ordered Mg$_{0.5}$Zn$_{0.5}$SiN$_2$ [Pc], applied [010]–[001] shear of +1.8% by DFT (PBE) => strain energy E$_s$ 1.203 meV atom⁻¹, shear stress component 2.004 GPa
cubic TiS2 [Fd-3m], at 4 GPa by GFN1-xTB (tight binding) => volume 17.0 Å3/atom [lab value: TiS2 (C2/m) at ambient pressure: volume 39.12 Å³/atom (diffraction)]
CuPt$_7$ [Fm$\bar{3}$m], under uniaxial strain of +1% in the [110] direction by DFT (PBEsol) => volume 14.7 Å3/atom [lab value: unstrained CuPt7 (Fm-3m): volume 14.77 Å³/atom (diffraction)]
B2 LaZn, -1% (111) biaxial strain by DFT (PBE) => density of states within about 0.2 eV of the Fermi energy 1.054 states/eV per atom, mean magnitude of the group velocity on the Fermi surface 4.080 10⁵ m/s, strain energy E$_s$ 1.910 meV atom⁻¹, mean in-plane stress (negative in compression) -1.092 GPa
ordered Hg$_{0.75}$Cd$_{0.25}$ [P6$_3$/mmc] by DFT (PBE) => density of states within about 0.2 eV of the Fermi energy 0.279 states/eV per atom
GeSi2 [Cm], +1.5% uniaxial strain along [001], other dimensions held by GFN1-xTB (tight binding) (remark: doubtful: the gap is so narrow that the bands may be inverted) => directionally averaged hole effective mass (harmonic mean) 0.259 m0
HfCo$_6$Ge$_3$Si$_3$ [P$\bar{6}$m2], under uniaxial strain of +1.5% in the [11$\bar{2}$0] direction by MACE-MPA-0 (machine-learned potential) => strain energy E$_s$ 2.247 meV atom⁻¹, σ$_{uniaxial}$ (tensile > 0) 3.736 GPa
PbSi$_2$C$_3$ [P3m1] by revTPSS => enthalpy of formation 0.47 eV atom⁻¹
ordered Mg$_{0.5}$Cd$_{0.5}$Cl$_2$, sheet, lattice parameters set to MgZnCl$_4$ values by DFT (PBE) => ionization energy 7.80 eV
α-anhydrous cadmium sulfate [Pmn2$_1$], +3% (001) biaxial strain by WC => theoretical VBM–CBM gap 2.68 eV
Sc$_2$YN$_3$ [C2/m] by DFT (PBE) => enthalpy of formation -1.81 eV atom⁻¹
InGaSb2 [P3m1], at 2 GPa by DFT-LDA (remark: without LO-TO splitting) => top zone-centre optical mode 225 1/cm
ZnTiPt$_2$ [Fm$\bar{3}$m] by DFT (PBE) => density of states within about 0.2 eV of the Fermi energy 0.695 states/eV per atom, mean magnitude of the group velocity on the Fermi surface 4.491 10⁵ m/s
ordered Sn$_{0.1}$Ge$_{0.7}$Si$_{0.2}$ [R3m] by revTPSS (remark: doubtful: it includes the strain energy of another functional's geometry) => enthalpy of formation 0.05 eV atom⁻¹
cubic tungstia, +2.4% (001) biaxial strain by r2SCAN meta-GGA => density ρ 6.674 g/cm3, mean nearest-neighbor separation 1.923 Å, d$_{min}$(W–first shell) 1.897 Å, longest W–X distance (X = first-shell neighbor) 1.950 Å, (001) out-of-plane strain -0.354 % [lab value: unstrained WO3 (P21/c): density 7.16 g/cm³ (specific gravity)]
ZrVN2 [P4/mmm] by MS2 (remark: doubtful) => enthalpy of formation -1.46 eV atom⁻¹
HfTi$_2$VO$_8$ [P$\bar{4}$m2], +3.6% biaxial strain in (001), no Poisson relaxation by PET-OMat-S (machine-learned potential) => strain energy E$_s$ 37.03 meV atom⁻¹, mean in-plane stress (negative in compression) 11.77 GPa
Pa3Sb4 [I-43d], +1% uniaxial strain along [110] by DFT (PBEsol) => volume 26.4 Å3/atom
Sc$_2$InN$_3$ [P$\bar{3}$m1], +3% biaxial strain in (0001), no Poisson relaxation by HSEsol => theoretical VBM–CBM gap 2.17 eV
MnAuAl$_4$ [I422], under uniaxial strain of +1.5% in the [001] direction by MACE-MPA-0 (machine-learned potential) => strain energy E$_s$ 1.623 meV atom⁻¹, σ$_{uniaxial}$ (tensile > 0) 2.118 GPa
B1 calcium monosulfide by revPBE+D3(BJ) => average ε$_∞$ 5.052, n$_∞$ (orientational average) 2.248, double refraction (n$_e$ − n$_o$) 0.000
BaSr$_2$Zr$_3$O$_9$ [Cmmm] by DFT (PBE) => enthalpy of formation -3.29 eV atom⁻¹
wurtzite cadmium(II) selenide [P6$_3$mc], under uniaxial strain of +1% in the [0001] direction by PET-OMAD-S+D3(BJ) (machine-learned potential) => lowest zone-center optical phonon frequency (negative if imaginary) 29.09 1/cm
SiSn [P63mc], +0.5% biaxial strain in the (0001) plane by TPSS => volume 28.0 Å3/atom
Tl$_3$BrI$_2$ [P4/mmm] by DFT-LDA (remark: without LO-TO splitting) => top zone-centre optical mode 104 1/cm
LiFe6Ga4 [R-3m], -4.5% biaxial strain in the (0001) plane by DFT (PBEsol) (remark: doubtful) => strain energy E$_s$ 72.72 meV atom⁻¹
TiTa$_3$NbC$_5$ [Imm2], under uniaxial strain of -0.75% in the [001] direction by DFT (PBE) => theoretical VBM–CBM gap 0.00 eV
δ-gallium sesquioxide, at 20 GPa by PBE0@PBE => theoretical VBM–CBM gap 5.36 eV [lab value: Ga2O3 (monoclinic, C2/m) at ambient pressure: band gap 4.9 eV]
ordered GaTe$_{0.5}$Se$_{0.5}$ [R3m] by rVV10 => volume 28.5 Å3/atom
Li$_{12}$Mn$_4$SO$_{11}$ [Amm2] by DFT (PBEsol) (remark: not the ground state) => volume 10.5 Å3/atom
nickel monoselenide (NiSe) [P4$_2$/mmc], under uniaxial strain of -3% in the [001] direction by r2SCAN meta-GGA (remark: doubtful: the average over energy may be far from the value at the Fermi level itself, and can even change the other way) => density of states within about 0.2 eV of the Fermi energy 0.212 states/eV per atom
ordered MoS$_{0.5}$Se$_{1.5}$, sheet by rSCAN => effective mass of electrons 0.50 m0